Calculated properties

* LuSeF (space group P4/nmm): DFT-r2SCAN average volume per atom 17 Å^3/atom
* CoTcCl₆ (space group P2/m): r2SCAN+U+rVV10 average volume per atom 23 Å^3/atom
* Li₂Sb (space group P6̄2c): DFT-r2SCAN average volume per atom 20 Å^3/atom; vs measured: volume = 19.83 Å³/atom (diffraction)
* SrTi(BO₃)₂ (space group R3̄): DFT-r2SCAN average volume per atom 11 Å^3/atom
* KBC₇ (space group R3̄m): DFT-r2SCAN average volume per atom 13 Å^3/atom
* Sm8Ag31In9 (space group R3m): DFT-r2SCAN average volume per atom 20 Å^3/atom
* Rb2AuF4 (space group C2/c): DFT-r2SCAN average volume per atom 21 Å^3/atom
* ordered Cs₀.₇₅Li₀.₂₅Sn (space group Cmcm): DFT-r2SCAN average volume per atom 44 Å^3/atom
* Ruddlesden-Popper Sr₃Fe₂O₆: DFT-HSE06 average volume per atom 14 Å^3/atom
* YRhIn₅ (space group P4/mmm): DFT-PBE average volume per atom 23 Å^3/atom
* Cs2CaCl4 (space group I4/mmm): r2SCAN+rVV10 average volume per atom 35 Å^3/atom
* CsCdNbS₄ (space group I4̄): DFT-r2SCAN average volume per atom 32 Å^3/atom
* rruffite (Ca₂Cu(AsO₄)₂·2H₂O): DFT-r2SCAN average volume per atom 11 Å^3/atom
* Li2Mg3Te4 (space group P-42m): HSEsol average volume per atom 29 Å^3/atom
* ordered Ta₀.₅Nb₀.₅N (space group Imm2): DFT-r2SCAN average volume per atom 11 Å^3/atom
* CsLu(SO₄)₂ (space group P3̄m1): DFT-r2SCAN average volume per atom 18 Å^3/atom
* GaTeBr (space group Pnnm): DFT-PBE average volume per atom 37 Å^3/atom
* Na₂Hg₂Te₃ (space group I2₁3): HSE06+D3 average volume per atom 33 Å^3/atom
* Li₃CuO₂ (space group Ibam): r2SCANh average volume per atom 9 Å^3/atom
* Fe4PtP (space group P-3m1): DFT-r2SCAN average volume per atom 12 Å^3/atom
* TaWC₂ (space group P6₃mc): DFT-r2SCAN average volume per atom 11 Å^3/atom
* NiCoFeO₄ (space group Imma): r2SCAN+U average volume per atom 10 Å^3/atom
* Si2H4O(OH)F (space group P1): r2SCAN+D4 average volume per atom 12 Å^3/atom
* CsRbPa₂Se₆ (space group Fm3̄m): DFT-r2SCAN average volume per atom 33 Å^3/atom
* LiSr₄HgTlF (space group P4/nmm), NM calculation: DFT-r2SCAN average volume per atom 32 Å^3/atom
* URhPtSi2 (space group P4/nmm): DFT-r2SCAN average volume per atom 17 Å^3/atom
* Zr₁₀Fe₁₀Si₁₀H₉ (space group P4̄): DFT-PBEsol average volume per atom 12 Å^3/atom
* ordered LiI₀.₅Cl₀.₅ (space group P3m1): DFT-r2SCAN average volume per atom 26 Å^3/atom
* NaBeAlO₃ (space group Cc): DFT-r2SCAN average volume per atom 10 Å^3/atom
* MnFeB (space group P4/mbm), NM calculation: DFT-r2SCAN average volume per atom 8 Å^3/atom
* MnFeF5 (space group C2): r2SCAN+U average volume per atom 12 Å^3/atom
* B₄O₅S (space group Cc): DFT-PBE average volume per atom 21 Å^3/atom